compound & symmetry & case & experimental value & theory & atomic volume [Å^3/atom] \\
\hline
GeIn2NiO6 & R3 & - & - & r2SCAN+U & 11 \\
FeO & P2_1/c & - & FeO (R-3m): volume 10.05 Å³/atom (10 K, diffraction) & DFT-r2SCAN & 11 \\
Ga2Sn2O3 & P63/mmc & - & - & r2SCAN+rVV10 & 16 \\
LaMo3N5 & P1 & - & - & DFT-r2SCAN & 12 \\
AlMoS5Zr & Imm2 & - & - & r2SCAN+rVV10 & 20 \\
spinel MnFe2O4 & Fd-3m & - & volume 10.96 Å³/atom (diffraction) & r2SCAN+U & 11 \\
Ca4CoN4 & I4/m & - & - & DFT-r2SCAN & 15 \\
GeS6W2 & Pm & - & - & r2SCAN+rVV10 & 20 \\
Cu15K13Te14 & P1 & - & - & HSE06+D3 & 26 \\
B4C2O12Sb2 & P2_1/c & - & - & r2SCAN+rVV10 & 13 \\
La6FeRu & P21/m & - & - & DFT-r2SCAN & 31 \\
In8P6S3 & Imm2 & - & - & r2SCAN+rVV10 & 26 \\
Cu2SnPS4F & P21 & - & - & r2SCAN+rVV10 & 19 \\
YPt7In2 & I4/mmm & - & - & DFT-r2SCAN & 19 \\
Cu2O4Ti & P2/m & - & - & DFT-r2SCAN & 11 \\
N2ThTi6 & P2_12_12 & spin polarization neglected & - & DFT-r2SCAN & 16 \\